First-principles data

Formula; Space group; Case; Method; Remark; Result; lab value
TaIrCoAl; P4mm, #99; -; DFT-PBEsol; -; "wavenumber of the lowest-lying optical phonon at the Brillouin zone centre (negative if imaginary) 122.5 1/cm; e-ph resistivity at 300 K (I ∥ ab) 18.58 μΩ cm; c-axis electron-phonon resistivity at 300 K 12.24 μΩ cm; λep 0.517; mean free path of electrons at 300 K 8.331 nm"; -
BaIr2Cu; R3m, #160; -; DFT-PBEsol; -; heat of formation -0.09 eV per atom; -
Rb2PdF2Br2; Pmm2, #25; -; optB88-vdW; -; volume per atom 27.3 Å³/atom; -
Co2NiAl; P4/mmm; -; DFT-r2SCAN; -; net magnetic moment μ 0.78 Bohr magnetons per atom; -
VW3; P4/mmm, #123; -; PBEsol+DMFT; -; "largest screened d-shell local moment in the paramagnetic phase 0.069 μ_B; largest instantaneous d-shell magnetic moment 1.782 μ_B; quasi-particle mass in units of the bare band mass 1.070"; -
Cd2Sn2AsP3; C2; -; mTASK; -; theoretical minimum direct energy gap 1.245 eV; -
K2Li2TiSe4; C222; +2.25% shear strain between [100] and [001]; DFT-r2SCAN; -; "mean nearest-neighbor separation 2.666 Å; shortest center-to-vertex distance in the K coordination polyhedron 3.487 Å; largest K–ligand distance in the first coordination shell 3.989 Å"; -
TaTiSiC3; P3m1, #156; -; DFT-HSE06; -; N(E) within ~0.2 eV of EF 0.439 states/eV per atom; -
PbO2; I4/m; -4.5% uniaxial strain along [110]; CHGNet 0.3.0 (machine-learned potential); -; volume per atom 17.8 Å³/atom; unstrained PbO2 (P42/mnm): volume = 13.88 Å³/atom (diffraction)
CsK3Pb4O6; R3; -; DFT-HSE06; -; electron effective mass m* 0.51 m_e; -
Ga4NAs2Sb; I-42m, #121; -; DFT-PBEsol; -; heat of formation -0.21 eV per atom; -
CuAl2Se4; I-42m, #121; -; LDA (VWN); -; N(E) within ~0.2 eV of EF 0.568 states/eV per atom; -
Cr3Si-type Mo3Al; -; -; DFT-PBEsol; -; heat of formation -0.24 eV per atom; -
ordered Sr0.5Ca0.5Sb2; P-1, #2; -0.5% biaxial strain parallel to (001); DFT-PBEsol; -; "N(E) within ~0.4 eV of EF 0.319 states/eV per atom; strain energy per atom 0.438 meV/atom; direction-averaged in-plane stress σip (positive for tension) -0.456 GPa"; -
BaTa2O6; C2/m, #12; -; DFT-HSE06; -; theoretical bandgap 5.60 eV; BaTa2O6 (orthorhombic): band gap = 4.1 eV
Ni2NbPO7; Cm, #8; -; DFT-HSE06; not the ground state; "theoretical density 4.485 g/cm³; mean nearest-neighbor separation 1.727 Å; unit cell dimension a 6.361 Å; lattice parameter b 8.457 Å; lattice constant c 4.969 Å; β (conventional cell) 101.9 °"; -
Mg6LaTi; P4/mmm; -; DFT-HSE06; not the ground state; theoretical bandgap 0.00 eV; -
PbBeZn2S4; P3m1, #156; -; PET-OMat-S (machine-learned potential); without LO-TO splitting; highest Γ-point phonon frequency 511 1/cm; -
InGa3Al2Sb6; Cm, #8; -; PET-OMAD-S (machine-learned potential); -; wavenumber of the lowest-lying optical phonon at the Brillouin zone centre (negative if imaginary) 34.26 1/cm; -
Ta2VCo3; R-3m, #166; -; DFT-HSE06; -; "N(E) within ~0.4 eV of EF 0.600 states/eV per atom; Voigt–Reuss–Hill shear modulus 127.8 GPa; aggregate Young's modulus Y (VRH) 329.9 GPa; elastic constant C11 468.9 GPa; elastic constant C12 133.8 GPa; elastic constant C13 167.1 GPa"; -
Mg3BN3; P4/mmm; -3% biaxial strain in the (001) plane, other dimensions held; N12-SX; -; theoretical minimum direct energy gap 1.881 eV; -
NiPdZn2As2; P-4m2, #115; uniaxial strain ε = +1.5% along [100]; HSE12s; -; "N(E) within ~0.2 eV of EF 0.221 states/eV per atom; strain energy per atom 0.932 meV/atom; tension-positive uniaxial stress 1.379 GPa"; -
Ba2AuO2F; R-3m, #166; -; DFT-HSE06; without LO-TO splitting; highest Γ-point phonon frequency 595 1/cm; -
InSn2; Pnnm, #58; in the AuSn2 lattice; DFT-PBEsol; doubtful; N(E) within ~0.2 eV of EF 0.581 states/eV per atom; -
CdSn3O4; Amm2, #38; +1% biaxial strain parallel to (001); r²SCAN+D3(BJ); -; "N(E) within ~0.2 eV of EF 0.026 states/eV per atom; strain energy per atom 1.703 meV/atom; direction-averaged in-plane stress σip (positive for tension) 1.580 GPa"; -
Al3BP4; R3m; -; DFT-PBEsol; -; "theoretical density 2.458 g/cm³; mean nearest-neighbor separation 2.214 Å; unit cell dimension a 3.699 Å; lattice constant c 36.89 Å; average first-shell bond length around the P site 2.274 Å"; -
MgAc2O4; I4/mmm; -; DFT-PBEsol; -; heat of formation -3.19 eV per atom; -
ordered Mg0.5Zn0.5KF3; Fm-3m, #225; -; DFT-r2SCAN; -; volume per atom 12.9 Å³/atom; -
Sc2ZrIn; Pmm2, #25; -; DFT-r2SCAN; -; volume per atom 23.2 Å³/atom; -
Ba4Zr3PbO12; Im-3m, #229; uniaxial strain ε = +1.6% along [111]; r²SCAN+rVV10; -; volume per atom 15.0 Å³/atom; -
ordered In0.25Al0.75As; R3m, #160; -; r²SCAN+rVV10; -; theoretical bandgap 1.34 eV; -
EuLaZnIn; Imm2, #44; -; DFT-r2SCAN; -; net magnetic moment μ 1.81 Bohr magnetons per atom; -